Computed values

With PET-MAD-S 1.6 (machine-learned potential), we obtain for Zn3Se2Te [Imm2] a Voigt–Reuss–Hill shear modulus of 27.70 GPa, a Hill Young's modulus EH of 71.11 GPa, a Poisson's ratio νH in the Hill approximation of 0.283, a polycrystalline longitudinal elastic wave velocity vl of 4.109 km s⁻¹, a transverse acoustic velocity vT in polycrystalline form of 2.259 km s⁻¹ and a ΘD (elastic) of 257.9 K.

Calculations on MgHg2Te3 [Imm2] with LDA yield a lowest optical phonon frequency at Γ (imaginary shown as negative) of 24.24 cm^-1.

With BEEF-vdW, we obtain for SrIrGe2 [R-3m, No. 166] a cell volume per atom of 22 Å^3/atom.

Calculations on CoAuSn [I4/mmm, No. 139] with PBEsol+DMFT yield a maximum dynamically screened moment of a d shell in the paramagnetic state of 0.477 μ_B, a maximum instantaneous local moment of a d shell of 1.475 μ_B and a QP mass enhancement of 1.699.

Calculations on TiTaMo3 [Fmm2, No. 42] with SCAN yield a DOS near EF (about ±0.4 eV) of 0.848 states/eV per atom.

With rVV10, we obtain for Mg2Al2Se5 [P-3m1] a lowest optical phonon frequency at Γ (imaginary shown as negative) of 35.60 cm^-1.

With r²SCAN, we obtain for WMo [Cmme, No. 67] a cell volume per atom of 16 Å^3/atom.

With r²SCAN, we obtain for Mg5ZnO6 [R32, No. 155] (-1% (0001) biaxial strain) an out-of-plane strain ε⊥ for the (0001) orientation of 0.729 %.

Calculations on In4Al3Sb7 [R3m, No. 160] with SOGGA11 yield a cell volume per atom of 33 Å^3/atom.

With DSH, we obtain for BaSrMo2O8 [Pm, No. 6] (+0.8% (100) biaxial strain) a theoretical lowest direct band-gap energy E_dir of 7.621 eV. In experiments on BaSrMo2O8 (alloy, I41/a), the band gap is 4.71 eV (nanostructure, UV-visible absorption).

Calculations on PtNiGeSi [Pmm2] (at 2.5 GPa) with LDA yield a cell volume per atom of 13 Å^3/atom.

Calculations on TiMoS3Te [P3m1, No. 156] with HSE06 yield a DOS near EF (about ±0.2 eV) of 0.245 states/eV per atom and a largest on-site spin moment of 0.057 μ_B.

Calculations on YCu2Si2 [I4/mmm, No. 139] with PET-OMAD-S (machine-learned potential) yield a cell volume per atom of 15 Å^3/atom.

Calculations on W3Ti [Pm-3n, No. 223] with LDA yield a cell volume per atom of 15 Å^3/atom.

With PBE0, we obtain for Sr3VPO8 [R3m] (at 10 GPa) a cell volume per atom of 12 Å^3/atom.

With optPBE-vdW, we obtain for TaAu2 [P6_3/mmc, No. 194] (in the TaRh2 lattice) a DOS near EF (about ±0.2 eV) of 0.575 states/eV per atom.

Calculations on Zn2SnO4 [Cmmm, No. 65] with HSE06 yield an a-axis lattice constant of 5.722 Å, a lattice constant b of 8.920 Å, a unit-cell parameter c of 3.219 Å, a density ρ of 6.336 g/cm3 and an average nearest-neighbor distance ⟨dNN⟩ of 1.960 Å. As measured, Zn2SnO4 (spinel, Fd-3m) has a density of 6.393 g/cm³ (X-ray density).

With PBEsol, we obtain for ScTlSSe [P-6m2, No. 187] a lowest optical phonon frequency at Γ (imaginary shown as negative) of 35.30 cm^-1.

Calculations on TaSc2Ru3 [P4/mmm] with PBEsol yield a lowest optical phonon frequency at Γ (imaginary shown as negative) of 84.90 cm^-1.

Calculations on ScZrSi2Bi2 [P4mm, No. 99] with HISS yield a theoretical E_gap of 0.0 eV.

With r2SCAN+D3(BJ), we obtain for SO3 [P2_1/c, No. 14] an a-axis lattice constant of 6.098 Å, a lattice constant b of 4.045 Å, a unit-cell parameter c of 8.959 Å, a density ρ of 2.560 g/cm3, an average nearest-neighbor distance ⟨dNN⟩ of 1.463 Å and a conventional-cell β of 110.0 °. Experimentally, it has a = 6.2, b = 4.06, c = 9.31 Å (X-ray diffraction, on the paper's own axes) and a density of 2.42 g/cm³ (asbestos-like form).

With PBEsol, we obtain for HfTi3Sn2C6 [P3m1, No. 156] an elastic constant C33 of 236.5 GPa, an elastic constant C44 of 40.57 GPa, a Poisson's ratio νH in the Hill approximation of 0.346, a polycrystalline longitudinal elastic wave velocity vl of 6.104 km s⁻¹, a transverse acoustic velocity vT in polycrystalline form of 2.965 km s⁻¹ and a ΘD (elastic) of 408.3 K.

Calculations on CsBi2F7 [Cmmm, No. 65] (under uniaxial strain of +0.75% in the [001] direction) with PET-MAD-S 1.6 (machine-learned potential) yield an E_strained − E_unstrained of 0.411 meV/atom and a uniaxial tensile stress (negative in compression) of 0.929 GPa.

With TASK, we obtain for AlIn2GaS2Se4 [P1, No. 1] a directional harmonic mean hole mass ⟨1/mh*⟩⁻¹ of 1.346 m_0.

Calculations on SrPbSe2 [R-3m, No. 166] (in the CaPbSe2 lattice) with PBEsol yield a theoretical lowest direct band-gap energy E_dir of 1.327 eV.

With PET-OMat-S (machine-learned potential), we obtain for AgCNTe [Pnnm] a formation energy of 0.3 eV/atom.

Calculations on VTe2 [P-6m2, No. 187] (+1% (0001) biaxial strain) with r2SCAN+rVV10 yield an out-of-plane strain ε⊥ for the (0001) orientation of -0.713 %.

Calculations on Rh2CuGe [Fm-3m, No. 225] with PBEsol yield a cell volume per atom of 13 Å^3/atom.

Calculations on C3IN [P2_1/m, No. 11] (pressurized to 6 GPa) with HSE06+D3 yield a longest center-to-vertex distance in the C coordination polyhedron of 1.346 Å and a relative volume change of -30.08 %.

Calculations on Gd2BiO2 [I4/mmm] (+1% biaxial strain in the (001) plane) with r²SCAN yield a lowest optical phonon frequency at Γ (imaginary shown as negative) of 52.47 cm^-1.

Calculations on Na2SnF6 [P-31m, No. 162] with AM05 yield a CBM effective mass of 0.68 m_0.

With r²SCAN, we obtain for ZrHfN2 [R-3m, No. 166] a DOS near EF (about ±0.2 eV) of 0.308 states/eV per atom, an average vF of 8.560 10⁵ m/s, an orientationally averaged unscreened plasma frequency of 7.868 eV, an in-plane Drude plasma frequency of 8.204 eV, an unscreened plasma frequency along c of 7.148 eV and a ρ0λ averaged over transport directions of 7.802 10⁻¹⁶ Ω m².